First-principles data

Crystal, Space group, System, Method, Remark, Result, experimental value
AlGa5P3As3, "Pm, monoclinic", -, PBEsol, -, hole effective mass mh* harmonically averaged over directions 0.166 m0; isotropic shear modulus μ (Hill approximation) 46.88 GPa; Hill-averaged Young's modulus 117.0 GPa; νH 0.248; Vickers hardness (empirical model) 7.079 GPa; aggregate compressional wave velocity VP 5.583 km/s, -
MgSiN2 (magnesium silicon nitride), -, "(110) slab, ~10 Å thick, indexed on the ordered crystal's axes, outermost Mg replaced by Hg", PBE, -, E_vac − E_VBM 5.57 eV, -
SiGe5C2, "P-42m, tetragonal", "aluminum substitutional on germanium (AlGe) (next to 4 Ge), sublattice concentration 1/20", LDA, -, electronic density of states near the Fermi level (within about 0.4 eV) 0.165 states/eV per atom, -
GaIn3O6, "R3, rhombohedral", -, HSE06@PBE, -, computed band gap 2.92 eV, -
Tl3AsSe3 (thallium arsenic selenide), "R3m, rhombohedral", "neutral selenium-on-arsenic antisite (SeAs), periodic cell with 28 atoms", PBE, "doubtful: the moment doesn't fit the electron count, so bands are partly filled on this k-mesh", total spin moment per cell 0.750 μB; maximum local spin moment 0.115 μB, -
rock-salt lead(II) selenide, -, -, SevenNet-l3i5 (machine-learned potential), -, volume per atom 30.1 Å^3/atom, "volume 28.67 Å³/atom (298 K, diffraction)"
CrBr3 (chromium(III) bromide), -, freestanding sheet, PBE, -, E_vac − E_VBM 6.15 eV, -
AlN (aluminum nitride), "F-43m, cubic", -, PBE, -, volume per atom 10.7 Å^3/atom, AlN (P63mc): volume 10.43 Å³/atom (diffraction)
ZrHfSi2O8, "I-4m2, tetragonal", "neutral hafnium-on-silicon antisite (HfSi) (site 2 of 2), periodic cell with 36 atoms", HSE06@PBE, -, computed largest energy gap near the Fermi level 6.878 eV; computed gap between the highest occupied and lowest unoccupied levels 6.878 eV, -
NiZn, -, "(110) film, about 12 Å thick, with Ag for the outermost Zn", AM05, -, work function 4.67 eV, -
SnTiCdMgO6, "R3, rhombohedral", -, PBEsol, -, computed band gap 2.59 eV, -
ZrSiO4, F-43m, "(110) surface, 11.7 Å film", HSE06@PBE, -, E_vac − E_CBM 3.84 eV, -